First-principles data

compound & symmetry & case & method & remark & result & measured \\
\hline
MoW6Al & P4/mmm & - & EAM (force field) & without LO-TO splitting & ω_max(Γ) 306 cm^-1 & - \\
trigonal TiWS2Se2 & No. 164 & +1% isotropic strain within the (0001) plane & HSE06+D3(BJ) & - & V/N 18.8 Å³/atom & - \\
tetragonal Pd2NiSn & No. 123 & - & DFT (r2SCAN) & - & bulk modulus B 173 GPa & - \\
triclinic C17Fe5NiO16 & No. 2 & - & r2SCAN+rVV10 & doubtful: the cell isn't fully relaxed & V/N 14.1 Å³/atom & volume 15.32 Å³/atom (296 K, diffraction) \\
In2B2Al3Sb7 & R3m & - & PET-OMat-S+D3(BJ) (machine-learned potential) & - & bulk modulus B 54 GPa & - \\
trigonal CsLiHgF6 & No. 163 & - & PET-MAD-S 1.6 (machine-learned potential) & - & V/N 18.6 Å³/atom & - \\
cubic Cr3Ir & No. 223 & - & DFT (PBEsol) & - & density of states N(E) averaged over approximately EF ± 0.2 eV 1.464 states/eV per atom & - \\
monoclinic ZrPdSi3 & No. 10 & - & hybrid DFT (HSE06) & - & enthalpy of formation -0.60 eV/atom & - \\